Simulation summary

RhTi3N (space group Cmcm, orthorhombic), neutral titanium-site vacancy (VTi), site 4c at 0 0.05 0.25, Ti-rich by r2SCAN -> formation energy of the unrelaxed defect 4.16 eV, net moment change 0.0 μ_B
scheelite-type ZnCaF4, fluorine interstitial (F_i) by HSE06 (remark: further charges may be stable) -> E(0/+) - E_VBM 0.43 eV, E_CBM - E(0/+) 7.33 eV, E(-/0) - E_VBM 1.80 eV, E_CBM - E(-/0) 5.96 eV
MgSnN2 (space group I-42d), Al on Mg's site by HSE06 -> E(0/+) - E_VBM 2.15 eV, E_CBM - E(0/+) 0.03 eV
CsCl-type CdLu(1 1 1), top layer half a plane of Cd, then Lu by r2SCAN -> displacement of surface cadmium atoms away from the middle of the slab -0.22 angstrom
SnTe(1 0 1) (space group Pnma, orthorhombic), top layer Sn, then Sn by r2SCAN+rVV10 -> theoretical surface band gap 0.28 eV
NbO2 (space group I41/a), (110) surface, ending in O over O and Nb, from the bulk band edges by r2SCAN -> ionization energy 4.44 eV
CdCuAgGeSe4 (space group I-4, tetragonal), germanium-site vacancy (VGe), in the growth that favours it most by r2SCAN+rVV10 with HSE06 band edges -> formation energy (charge +2, Fermi level at VBM) 2.77 eV, formation energy (charge -3, Fermi level at VBM) 5.54 eV
barite (BaSO4), potassium at the barium position (KBa), in the growth that favours it most by r2SCAN with HSE06 band edges (remark: further charges may be stable) -> defect formation energy E^f for a mid-gap Fermi level -1.43 eV
cubic Sc2O3 (space group Ia-3), Zr on Sc's site by HSE06 (remark: shallow levels aren't counted) -> highest thermodynamically stable charge state 1 e, lowest stable charge state -1 e
Chinese blue (CuBaSi4O10) by r2SCAN -> mean atomic volume 14.1 Å^3/atom; vs measured: volume = 13.96 Å³/atom (diffraction)
melilite-type ZnSr2Ge2O7(1 1 0), top layer GeO, then 2 O, from the bulk band edges by HSE06 -> ionization energy 7.60 eV
zinc-blende GaAs (space group F-43m), Be on Ga's site next to S on As's site by HSE06 -> binding energy of the complex (isolated defects minus complex) for EF at the VBM 0.43 eV, binding energy of the complex (isolated defects minus complex) for EF at midgap 0.43 eV, binding energy of the complex (isolated defects minus complex) for EF at the CBM 0.43 eV, binding energy of the complex (isolated defects minus complex) for neutral pair from neutral constituents 1.77 eV